Computed values

Compound; Symmetry; Case; experiment; Theory; Remark; Result
Ga3BP4; R3m; -; -; PBEsol; -; min. optical phonon freq. at Γ (imag. as negative) 68.28 1/cm
ordered Cd0.25Hg0.75Te0.25Se0.75; Cm; -; -; PET-OMat-S (machine-learned potential); -; atomic volume 32.1 Å3/atom
anti-ThCr2Si2-type BiGd2O2; -; -0.5% [001] uniaxial strain; -; PBEsol+U; -; "D(E) averaged from about 0.2 eV below to about 0.2 eV above E_F 0.126 states/eV per atom; degree of spin polarisation around E_F -0.81 %; largest on-site spin moment 6.856 μB"
ZnCdMgSe2S; P1; -; -; r2SCAN+D3(BJ); -; conduction-band effective mass 0.17 m_0
NaScAg2Cl6; R3; +0.75% biaxial strain in the (0001) plane; -; HSE06; -; calculated direct band gap 4.462 eV
Au2BaO2; I4_1/amd; -; -; mTASK; -; harmonic mean of the directional hole effective masses 0.511 m_0
AlWB4; P6/mmm; -; -; MACE-MPA-0 (machine-learned potential); -; formation energy per atom -0.08 eV/atom
Cd3Ir2Fe; P4/mmm; -; -; MS2; not the ground state; "D(E) averaged from about 0.2 eV below to about 0.2 eV above E_F 0.369 states/eV per atom; degree of spin polarisation around E_F -14.68 %; largest on-site spin moment 2.855 μB"
YGe2TaO8; I-4m2; -; -; r2SCAN+D3(BJ); -; atomic volume 11.8 Å3/atom
ilmenite-type TiZnO3; R-3; -; formation enthalpy = -309.1 kcal/mol (298 K); GAM; -; formation energy per atom -2.06 eV/atom
3R-AlCuO2; -; +2% axial strain along [0001] at fixed cross-section; -; r2SCAN; -; "energy difference ΔE with respect to the unstrained lattice 6.871 meV atom⁻¹; σ (uniaxial, tension positive) 11.27 GPa"
Ga4Ti2Lu; I4/mmm; -; -; PET-OMAD-S (machine-learned potential); -; atomic volume 16.8 Å3/atom
AgScF4; P4/mmm; -; -; r2SCAN+D3(BJ)-ATM; -; highest Γ-point phonon frequency of the simulation cell 493.5 1/cm
tetragonal BaO2; -; +0.75% [001] uniaxial strain; -; r2SCAN; -; "energy difference ΔE with respect to the unstrained lattice 0.361 meV atom⁻¹; σ (uniaxial, tension positive) 0.914 GPa"
In2O3; Pbcn; -1.5% biaxial strain parallel to (010); unstrained In2O3 (Ia-3): optical gap = 3.7 eV (roughly, the onset of strong absorption, above a weak onset, at an unstated temperature); PBE0-1/3; -; "calculated direct band gap 4.191 eV; energy difference ΔE with respect to the unstrained lattice 5.662 meV atom⁻¹; mean in-plane stress σ_∥ (positive = tensile) -5.093 GPa"
ThRb2Cl4IBr; Cm; -; -; DD-PBE0; -; calculated E_gap 7.13 eV
GaNb5; P2/m; -0.75% [100] uniaxial strain; -; r2SCAN+D3(BJ); -; atomic volume 17.2 Å3/atom
Sn2Li2Se3; C2/m; -; -; TPSS; -; atomic volume 24.6 Å3/atom
PdSrAs; I4_1md; -; -; HSE06; -; D(E) averaged from about 0.4 eV below to about 0.4 eV above E_F 0.354 states/eV per atom
TaZrBa2O6; Fm-3m; -; -; SevenNet-0 (machine-learned potential); -; "polycrystalline longitudinal elastic wave velocity v_l 5.864 km s⁻¹; isotropic aggregate V_S 3.180 km s⁻¹; elastic Debye temperature θ_D 430.5 K"
PdMoTiHf; P4mm; -; -; PBEsol; -; min. optical phonon freq. at Γ (imag. as negative) 103.1 1/cm
AuLi3; Fm-3m; -; a = 6.302 Å (diffraction); r2SCAN; -; "unit cell dimension a 6.256 Å; theoretical density 5.907 g/cm^3; mean nearest-neighbour distance 2.709 Å"
Cu2ScInO2Te2; P4mm; at 10 gigapascals; -; PET-OMat-S (machine-learned potential); -; atomic volume 16.1 Å3/atom
Rb4OSe; P4/mmm; -; -; r2SCAN; doubtful: two programs disagree under PBEsol; static dielectric constant κ 11.9